alpha-Ti₃SiC₂ was studied in r2SCAN, where its direction-averaged coefficient of linear thermal expansion (CLTE) at room temperature equals 7.1 ×10⁻⁶ K⁻¹, its average linear CTE (300–1000 K) equals 8.5 ×10⁻⁶ K⁻¹, its mean linear CTE at room temperature (full QHA) equals 7.3 ×10⁻⁶ K⁻¹, its mean Gruneisen coefficient γ(300 K) equals 1.55, its thermal pressure coefficient γ_V at room temperature equals 4.0 MPa/K and its volumetric expansion from zero-point vibrations relative to the static lattice equals 0.69 % of volume. In the lab, it shows a linear thermal expansion coefficient of 8.9 10⁻⁶/K (323 to 1473 K).
Sr3CaIrO6 in R-3c was studied in r2SCAN, where its direction-averaged coefficient of linear thermal expansion (CLTE) at room temperature equals 11.8 ×10⁻⁶ K⁻¹, its average linear CTE (300–1000 K) equals 12.9 ×10⁻⁶ K⁻¹, its mean linear CTE at room temperature (full QHA) equals 12.5 ×10⁻⁶ K⁻¹, its electronic contribution to the CTE equals -0.1 ×10⁻⁶ K⁻¹, its mean Gruneisen coefficient γ(300 K) equals 1.58 and its thermal pressure coefficient γ_V at room temperature equals 3.9 MPa/K.
Cd8Te7Se in F-43m was studied in r2SCAN+rVV10, where its direction-averaged coefficient of linear thermal expansion (CLTE) at room temperature equals 4.6 ×10⁻⁶ K⁻¹, its average linear CTE (300–1000 K) equals 4.9 ×10⁻⁶ K⁻¹, its mean linear CTE at room temperature (full QHA) equals 4.8 ×10⁻⁶ K⁻¹, its mean Gruneisen coefficient γ(300 K) equals 0.50, its thermal pressure coefficient γ_V at room temperature equals 0.60 MPa/K and its volumetric expansion from zero-point vibrations relative to the static lattice equals 0.27 % of volume.
Within r2SCAN, In₃GaO₆ (indium gallium oxide) in Ia3̄ is found to have a direction-averaged coefficient of linear thermal expansion (CLTE) at room temperature of 7.5 ×10⁻⁶ K⁻¹, an average linear CTE (300–1000 K) of 8.8 ×10⁻⁶ K⁻¹, a mean linear CTE at room temperature (full QHA) of 7.7 ×10⁻⁶ K⁻¹, a mean Gruneisen coefficient γ(300 K) of 1.45, a thermal pressure coefficient γ_V at room temperature of 3.9 MPa/K and a volumetric expansion from zero-point vibrations relative to the static lattice of 0.71 % of volume.
hexagonal CdSe was studied in r2SCAN+rVV10, where its direction-averaged coefficient of linear thermal expansion (CLTE) at room temperature equals 3.2 ×10⁻⁶ K⁻¹, its average linear CTE (300–1000 K) equals 3.5 ×10⁻⁶ K⁻¹, its mean linear CTE at room temperature (full QHA) equals 3.3 ×10⁻⁶ K⁻¹, its mean Gruneisen coefficient γ(300 K) equals 0.36, its thermal pressure coefficient γ_V at room temperature equals 0.51 MPa/K and its volumetric expansion from zero-point vibrations relative to the static lattice equals 0.30 % of volume. Experiment gives CdSe (P63mc) a linear thermal expansion coefficient of 3.8 10⁻⁶/K (300 K).
B2 FeRh was studied in r2SCAN, where its direction-averaged coefficient of linear thermal expansion (CLTE) at room temperature equals 8.9 ×10⁻⁶ K⁻¹, its average linear CTE (300–1000 K) equals 9.5 ×10⁻⁶ K⁻¹, its mean linear CTE at room temperature (full QHA) equals 9.4 ×10⁻⁶ K⁻¹, its electronic contribution to the CTE equals 0.1 ×10⁻⁶ K⁻¹, its mean Gruneisen coefficient γ(300 K) equals 1.93 and its thermal pressure coefficient γ_V at room temperature equals 5.7 MPa/K. When it is measured, the linear thermal expansion coefficient is 9.5 10⁻⁶/K (295 K, measured value quoted from Ibarra and Algarabel).
Within r2SCAN, ScAl₃N₄ (scandium aluminum nitride) in Cm is found to have a direction-averaged coefficient of linear thermal expansion (CLTE) at room temperature of 3.3 ×10⁻⁶ K⁻¹, an average linear CTE (300–1000 K) of 5.1 ×10⁻⁶ K⁻¹, a mean linear CTE at room temperature (full QHA) of 3.3 ×10⁻⁶ K⁻¹, a mean Gruneisen coefficient γ(300 K) of 0.77, a thermal pressure coefficient γ_V at room temperature of 1.8 MPa/K and a volumetric expansion from zero-point vibrations relative to the static lattice of 0.77 % of volume.
inverse spinel Zn₂SnO₄ in Imma was studied in r2SCAN, where its direction-averaged coefficient of linear thermal expansion (CLTE) at room temperature equals 7.3 ×10⁻⁶ K⁻¹, its average linear CTE (300–1000 K) equals 8.7 ×10⁻⁶ K⁻¹, its mean linear CTE at room temperature (full QHA) equals 7.5 ×10⁻⁶ K⁻¹, its mean Gruneisen coefficient γ(300 K) equals 1.23, its thermal pressure coefficient γ_V at room temperature equals 3.4 MPa/K and its volumetric expansion from zero-point vibrations relative to the static lattice equals 0.72 % of volume.
In₃GaSb₄ (indium gallium antimonide) in P4̄3m was studied in r2SCAN+rVV10, where its direction-averaged coefficient of linear thermal expansion (CLTE) at room temperature equals 5.8 ×10⁻⁶ K⁻¹, its average linear CTE (300–1000 K) equals 6.1 ×10⁻⁶ K⁻¹, its mean linear CTE at room temperature (full QHA) equals 6.0 ×10⁻⁶ K⁻¹, its mean Gruneisen coefficient γ(300 K) equals 0.68, its thermal pressure coefficient γ_V at room temperature equals 0.82 MPa/K and its volumetric expansion from zero-point vibrations relative to the static lattice equals 0.27 % of volume.
scheelite-type BaWO4 in I41/a was studied in r2SCAN, where its direction-averaged coefficient of linear thermal expansion (CLTE) at room temperature equals 11.6 ×10⁻⁶ K⁻¹, its mean linear CTE at room temperature (full QHA) equals 12.4 ×10⁻⁶ K⁻¹, its mean Gruneisen coefficient γ(300 K) equals 1.13, its thermal pressure coefficient γ_V at room temperature equals 2.1 MPa/K, its volumetric expansion from zero-point vibrations relative to the static lattice equals 0.54 % of volume and its V(300 K) equals 17.05 Å3/atom. Experiment gives it a linear thermal expansion coefficient of 23 10⁻⁶/K (tetragonal, along c).
YCoGe (yttrium cobalt germanide) in Pnma was studied in r2SCAN, where its direction-averaged coefficient of linear thermal expansion (CLTE) at room temperature equals 12.1 ×10⁻⁶ K⁻¹, its average linear CTE (300–1000 K) equals 12.6 ×10⁻⁶ K⁻¹, its mean linear CTE at room temperature (full QHA) equals 12.8 ×10⁻⁶ K⁻¹, its mean Gruneisen coefficient γ(300 K) equals 1.47, its thermal pressure coefficient γ_V at room temperature equals 3.3 MPa/K and its volumetric expansion from zero-point vibrations relative to the static lattice equals 0.45 % of volume.
Co₃In₂S₂ (cobalt indium sulfide) in R3̄m was studied in r2SCAN, where its direction-averaged coefficient of linear thermal expansion (CLTE) at room temperature equals 14.9 ×10⁻⁶ K⁻¹, its mean linear CTE at room temperature (full QHA) equals 16.6 ×10⁻⁶ K⁻¹, its mean Gruneisen coefficient γ(300 K) equals 1.60, its thermal pressure coefficient γ_V at room temperature equals 3.8 MPa/K, its volumetric expansion from zero-point vibrations relative to the static lattice equals 0.59 % of volume and its V(300 K) equals 16.12 Å3/atom. When it is measured, the volume is 15.93 Å³/atom (diffraction).
Sr₂Bi intermetallic in I4/mmm was studied in r2SCAN+rVV10, where its direction-averaged coefficient of linear thermal expansion (CLTE) at room temperature equals 18.8 ×10⁻⁶ K⁻¹, its mean linear CTE at room temperature (full QHA) equals 21.0 ×10⁻⁶ K⁻¹, its electronic contribution to the CTE equals -0.1 ×10⁻⁶ K⁻¹, its mean Gruneisen coefficient γ(300 K) equals 1.45, its thermal pressure coefficient γ_V at room temperature equals 1.5 MPa/K and its volumetric expansion from zero-point vibrations relative to the static lattice equals 0.32 % of volume.
Within r2SCAN, beta-Li₃TaO₄ in C2/c is found to have a direction-averaged coefficient of linear thermal expansion (CLTE) at room temperature of 18.9 ×10⁻⁶ K⁻¹, a mean linear CTE at room temperature (full QHA) of 21.0 ×10⁻⁶ K⁻¹, a mean Gruneisen coefficient γ(300 K) of 1.62, a thermal pressure coefficient γ_V at room temperature of 5.4 MPa/K, a volumetric expansion from zero-point vibrations relative to the static lattice of 1.52 % of volume and a V(300 K) of 9.53 Å3/atom. In experiments on it, the volume is 9.43 Å³/atom (293 K, diffraction).
Ti₃Co₂₀B₆ (titanium cobalt boride) in Fm3̄m was studied in r2SCAN, where its direction-averaged coefficient of linear thermal expansion (CLTE) at room temperature equals 9.2 ×10⁻⁶ K⁻¹, its average linear CTE (300–1000 K) equals 10.3 ×10⁻⁶ K⁻¹, its mean linear CTE at room temperature (full QHA) equals 9.6 ×10⁻⁶ K⁻¹, its mean Gruneisen coefficient γ(300 K) equals 1.71, its thermal pressure coefficient γ_V at room temperature equals 6.2 MPa/K and its volumetric expansion from zero-point vibrations relative to the static lattice equals 0.68 % of volume.
Within r2SCAN, Bi2GeO5 in Cmc21 is found to have a direction-averaged coefficient of linear thermal expansion (CLTE) at room temperature of 10.2 ×10⁻⁶ K⁻¹, an average linear CTE (300–1000 K) of 11.1 ×10⁻⁶ K⁻¹, a mean linear CTE at room temperature (full QHA) of 11.1 ×10⁻⁶ K⁻¹, a mean Gruneisen coefficient γ(300 K) of 0.85, a thermal pressure coefficient γ_V at room temperature of 1.9 MPa/K and a volumetric expansion from zero-point vibrations relative to the static lattice of 0.53 % of volume.
Within r2SCAN, WGe₂ (tungsten germanide) in Pnma is found to have a direction-averaged coefficient of linear thermal expansion (CLTE) at room temperature of 7.3 ×10⁻⁶ K⁻¹, an average linear CTE (300–1000 K) of 7.7 ×10⁻⁶ K⁻¹, a mean linear CTE at room temperature (full QHA) of 7.6 ×10⁻⁶ K⁻¹, a mean Gruneisen coefficient γ(300 K) of 1.61, a thermal pressure coefficient γ_V at room temperature of 4.0 MPa/K and a volumetric expansion from zero-point vibrations relative to the static lattice of 0.32 % of volume.
Within r2SCAN, rutile PbO₂ is found to have a direction-averaged coefficient of linear thermal expansion (CLTE) at room temperature of 4.3 ×10⁻⁶ K⁻¹, an average linear CTE (300–1000 K) of 5.7 ×10⁻⁶ K⁻¹, a mean linear CTE at room temperature (full QHA) of 4.4 ×10⁻⁶ K⁻¹, a mean Gruneisen coefficient γ(300 K) of 0.71, a thermal pressure coefficient γ_V at room temperature of 1.7 MPa/K and a volumetric expansion from zero-point vibrations relative to the static lattice of 0.62 % of volume. Experimentally, it has a linear thermal expansion coefficient of 7.9 10⁻⁶/K (298 to 366 K).
Within r2SCAN, wurtzite-derived Mg₂PN₃ is found to have a direction-averaged coefficient of linear thermal expansion (CLTE) at room temperature of 5.0 ×10⁻⁶ K⁻¹, an average linear CTE (300–1000 K) of 6.9 ×10⁻⁶ K⁻¹, a mean linear CTE at room temperature (full QHA) of 5.1 ×10⁻⁶ K⁻¹, a mean Gruneisen coefficient γ(300 K) of 0.96, a thermal pressure coefficient γ_V at room temperature of 2.3 MPa/K and a volumetric expansion from zero-point vibrations relative to the static lattice of 0.90 % of volume.
Within r2SCAN, Ti₂Ge₃Si in C222₁ is found to have a direction-averaged coefficient of linear thermal expansion (CLTE) at room temperature of 11.8 ×10⁻⁶ K⁻¹, an average linear CTE (300–1000 K) of 12.5 ×10⁻⁶ K⁻¹, a mean linear CTE at room temperature (full QHA) of 12.5 ×10⁻⁶ K⁻¹, a mean Gruneisen coefficient γ(300 K) of 1.74, a thermal pressure coefficient γ_V at room temperature of 4.3 MPa/K and a volumetric expansion from zero-point vibrations relative to the static lattice of 0.56 % of volume.
Ca₅VO₆ (calcium vanadium oxide) in C2/m was studied in r2SCAN+U, where its direction-averaged coefficient of linear thermal expansion (CLTE) at room temperature equals 11.1 ×10⁻⁶ K⁻¹, its average linear CTE (300–1000 K) equals 12.5 ×10⁻⁶ K⁻¹, its mean linear CTE at room temperature (full QHA) equals 11.6 ×10⁻⁶ K⁻¹, its mean Gruneisen coefficient γ(300 K) equals 1.53, its thermal pressure coefficient γ_V at room temperature equals 4.0 MPa/K and its volumetric expansion from zero-point vibrations relative to the static lattice equals 0.84 % of volume.
B2 RhAl in Pm-3m was studied in r2SCAN, where its direction-averaged coefficient of linear thermal expansion (CLTE) at room temperature equals 8.6 ×10⁻⁶ K⁻¹, its average linear CTE (300–1000 K) equals 9.4 ×10⁻⁶ K⁻¹, its mean linear CTE at room temperature (full QHA) equals 9.0 ×10⁻⁶ K⁻¹, its electronic contribution to the CTE equals 0.1 ×10⁻⁶ K⁻¹, its mean Gruneisen coefficient γ(300 K) equals 1.93 and its thermal pressure coefficient γ_V at room temperature equals 5.4 MPa/K.
Within r2SCAN, YTa₇O₁₉ (yttrium tantalum oxide) in P6̄c2 is found to have a direction-averaged coefficient of linear thermal expansion (CLTE) at room temperature of 5.8 ×10⁻⁶ K⁻¹, an average linear CTE (300–1000 K) of 6.9 ×10⁻⁶ K⁻¹, a mean linear CTE at room temperature (full QHA) of 6.3 ×10⁻⁶ K⁻¹, a mean Gruneisen coefficient γ(300 K) of 1.38, a thermal pressure coefficient γ_V at room temperature of 3.5 MPa/K and a volumetric expansion from zero-point vibrations relative to the static lattice of 0.55 % of volume.
Within r2SCAN, ZnS (zinc sulfide) in P3m1 is found to have a direction-averaged coefficient of linear thermal expansion (CLTE) at room temperature of 7.4 ×10⁻⁶ K⁻¹, an average linear CTE (300–1000 K) of 8.3 ×10⁻⁶ K⁻¹, a mean linear CTE at room temperature (full QHA) of 7.6 ×10⁻⁶ K⁻¹, a mean Gruneisen coefficient γ(300 K) of 0.90, a thermal pressure coefficient γ_V at room temperature of 1.7 MPa/K and a volumetric expansion from zero-point vibrations relative to the static lattice of 0.53 % of volume. Experiment gives ZnS (F-43m) a linear thermal expansion coefficient of 7 10⁻⁶/K (300 K, multispectral grade). Experiment gives ZnS (phase not stated) a Grüneisen parameter of 0.63 (298 K).